DFT results

Task: estimate the mBEEF result for orthorhombic Al₆CuNiPt₂ (Amm2, orthorhombic).
Answer: near-Fermi-level density of states (DOS, window half-width ≈ 0.2 eV) 0.231 states/eV per atom

Task: estimate the r2SCAN-L result for tetragonal GaMnGe (P4/nmm, tetragonal) (magnetic ordering: ferromagnetic).
Answer: net spin moment 0.8 Bohr magnetons per atom
In the lab, GaMnGe (Cu2Sb type, P4/nmm) shows a saturation moment per atom of 0.553 μB.

Task: estimate the r²SCAN result for orthorhombic Mo₂V₃NbSi₂ (Pmm2, orthorhombic) (+1.5% uniaxial strain parallel to [010]).
Answer: atomic volume 14 Å3/atom

Task: estimate the r²SCAN result for CsICl6 (R-3) (-4.5% biaxial strain in the (0001) plane) (remark: doubtful: two programs disagree under PBEsol).
Answer: optical reflectivity at a wavelength of 589 nm 20.36 %

Task: estimate the EAM (force field) result for trigonal Al₅Ag (P3̄m1, trigonal).
Answer: atomic volume 17 Å3/atom

Q: What does SOGGA give for trigonal AlFeCo₇Ta₃ (P3m1, trigonal)?
A: The atomic volume is 12 Å3/atom.

Task: estimate the HSE result for tetragonal Ni₄ZrHf₂P₄ (I4̄2m, tetragonal).
Answer: calculated energy gap 0.0 eV

Q: What does r²SCAN give for tetragonal FeLa₂O₄ (I4/mmm, tetragonal)?
A: The near-Fermi-level density of states (DOS, window half-width ≈ 0.2 eV) is 0.256 states/eV per atom, the spin polarization around the Fermi energy is -58.62 % and the largest atomic spin magnetic moment is 3.367 μ_B.

Task: estimate the r²SCAN result for tetragonal Ag₂ScO₄ (I4₁/a, tetragonal).
Answer: calculated energy gap 0.0 eV

Q: What does HSE give for monoclinic InB₃P₃As (Cm, monoclinic) (at 2 GPa)?
A: The calculated energy gap is 0.5 eV.

Task: estimate the PET-OMat-S (machine-learned potential) result for tetragonal Ni₃Mg₂Ba (P4/mmm, tetragonal).
Answer: G_VRH 11.01 GPa, VRH Young's modulus 30.95 GPa, elastic constant C11 55.63 GPa, elastic constant C12 55.18 GPa, elastic constant C13 42.20 GPa and elastic constant C33 113.2 GPa

Task: estimate the RPA@r2SCAN result for ScPtCuSn (F-43m).
Answer: formation enthalpy -0.7 eV atom⁻¹

Q: What does PET-MAD-S 1.6 (machine-learned potential) give for cubic niobium(IV) carbide (F4̄3m, cubic)?
A: The G_VRH is 66.95 GPa, the VRH Young's modulus is 180.8 GPa, the total energy with respect to the NaCl-type structure is 546.9 meV/atom, the ν_VRH is 0.350, the polycrystalline longitudinal sound velocity is 6.866 km/s and the transverse elastic wave velocity in the polycrystal is 3.294 km/s.
As measured, NbC (B1, Fm-3m) has a shear modulus of 188 GPa (300 K). As measured, NbC (Fm-3m) has a Young's modulus of 580 GPa and a Poisson's ratio of 0.22 (experiment of Brown et al. 1966).

Task: estimate the HSE06+D3 result for dry ice (carbon dioxide) (at 0.5 GPa).
Answer: atomic volume 14 Å3/atom
When CO2 (Pa-3) at ambient pressure is measured, the volume is 14.82 Å³/atom (150 K, diffraction).

Task: estimate the r2SCAN+rVV10 result for orthorhombic molybdic oxide ((010) biaxial strain, ε = +0.8%).
Answer: atomic volume 12 Å3/atom
In experiments on unstrained MoO3 (Pnma), the volume is 12.69 Å³/atom (diffraction).

Q: What does GGA-PBEsol give for D03 GaMn₃ (remark: not the ground state)?
A: The atomic volume is 11 Å3/atom.

Task: estimate the SevenNet-0 (machine-learned potential) result for triclinic silver dimolybdate.
Answer: K0 38 GPa

Q: What does MACE-MPA-0 (machine-learned potential) give for orthorhombic Ti₃WO₈ (Immm, orthorhombic) ((001) biaxial strain, ε = +1.2%)?
A: The atomic volume is 11 Å3/atom.

Q: What does GGA-PBEsol give for monoclinic Pd₄FeMn₃ (P2/m, monoclinic) ((001) biaxial strain, ε = -0.5%)?
A: The near-Fermi-level density of states (DOS, window half-width ≈ 0.2 eV) is 0.699 states/eV per atom, the spin polarization around the Fermi energy is -55.62 %, the largest atomic spin magnetic moment is 3.801 μ_B, the elastic strain energy is 0.824 meV/atom and the avg. in-plane stress (+ = tension) is -1.633 GPa.

Q: What does WC give for trigonal Nb₂TiSi₂C₅ (P3m1, trigonal) (remark: doubtful: it includes the strain energy of another functional's geometry)?
A: The formation enthalpy is 0.0 eV atom⁻¹.

Q: What does HSE give for tetragonal Pb₃SeTe₂ (I4/mmm, tetragonal)?
A: The calculated smallest direct gap is 0.870 eV and the median ħω of optical transitions is 2.571 eV.

Task: estimate the SCAN0 result for monoclinic C₁₀H₈N₆ (P2₁/c, monoclinic).
Answer: calculated smallest direct gap 5.242 eV

Q: What does r²SCAN give for monoclinic Sc₅RbTe₄Se₄ (Cm, monoclinic) ((001) biaxial strain, ε = +2.4%)?
A: The elastic strain energy is 7.447 meV/atom and the avg. in-plane stress (+ = tension) is 1.717 GPa.

Task: estimate the GGA-PBEsol result for trigonal Al₃Ga₃P₄N₂ (P3m1, trigonal).
Answer: K0 103 GPa

Task: estimate the SevenNet-l3i5 (machine-learned potential) result for tetragonal Co₄Mn₃Si (P4/mmm, tetragonal) (remark: doubtful: it relaxed to a cell whose proportions differ from the given one's by over 8%).
Answer: K0 162 GPa

Q: What does GGA-PBEsol give for Zr4FeNiAs2 (Pm)?
A: The atomic volume is 17 Å3/atom.

Q: What does r²SCAN give for monoclinic Cu₅AgNi₂ (C2/m, monoclinic)?
A: The cell parameter a is 16.79 Å, the b-axis lattice constant is 2.582 Å, the c-axis lattice parameter is 4.415 Å, the crystal density is 9.449 g cm⁻³, the average nearest-neighbor distance ⟨dNN⟩ is 2.496 Å and the β (conventional cell) is 94.26 °.

Task: estimate the GGA-PBEsol result for orthorhombic Zn₅MgSiO₈ (Immm, orthorhombic).
Answer: electron effective mass 0.26 m_e

Task: estimate the r2SCAN+rVV10 result for triclinic Sn₂S₃Se (P1̄, triclinic) (remark: doubtful: it includes the strain energy of another functional's geometry).
Answer: formation enthalpy -0.6 eV atom⁻¹

Task: estimate the MACE-MPA-0 (machine-learned potential) result for monoclinic W₃ZrO₈ (Cm, monoclinic) (remark: doubtful: it relaxed to a cell whose proportions differ from the given one's by over 8%).
Answer: lowest ω_opt(Γ) (< 0 if imaginary) 76.71 cm^-1

Q: What does HSE06+D3 give for triclinic GeH₃F₂NOS (P1̄, triclinic) (at 0.5 GPa)?
A: The atomic volume is 13 Å3/atom.

Q: What does GGA-PBEsol give for tetragonal PbSr₃S₄ (P4/mmm, tetragonal)?
A: The formation enthalpy is -1.8 eV atom⁻¹.